Computed values

With PBEsol, we obtain for cubic GaAs (remark: without LO-TO splitting) a highest zone-center phonon frequency of 263 cm-1. In the lab, it shows a highest zone-centre phonon of 267.5 cm⁻¹ (zone-centre TO phonon). With PBE+D3, we obtain for tetragonal PbSnO₂ in P4mm (ε_[001] = +1%, uniaxial) (remark: without LO-TO splitting) a highest zone-center phonon frequency of 430 cm-1. With r²SCAN+D3(BJ), we obtain for hexagonal InGaS₂ in P6̄m2 (remark: without LO-TO splitting) a highest zone-center phonon frequency of 347 cm-1. Calculations on trigonal LaScO₃ in P3m1 with MACE-MPA-0 (machine-learned potential) (remark: without LO-TO splitting) yield a highest zone-center phonon frequency of 560 cm-1. Calculations on tetragonal BaTiO₃ in P4mm with PBEsol (remark: without LO-TO splitting) yield a highest zone-center phonon frequency of 525 cm-1. In experiments on it, the highest zone-centre phonon is 519 cm⁻¹ (polycrystal, Raman). With PBEsol, we obtain for tetragonal ScInN₂ in P4/mmm (ε_[001] = +1%, uniaxial) (remark: without LO-TO splitting) a highest zone-center phonon frequency of 489 cm-1. Calculations on MgZn3O4 in P3m1 with MACE-MPA-0 (machine-learned potential) (remark: without LO-TO splitting) yield a highest zone-center phonon frequency of 544 cm-1. Calculations on monoclinic InAlN₂ in Cm (+1.6% equibiaxial strain in (001)) with PBEsol (remark: without LO-TO splitting) yield a highest zone-center phonon frequency of 742 cm-1.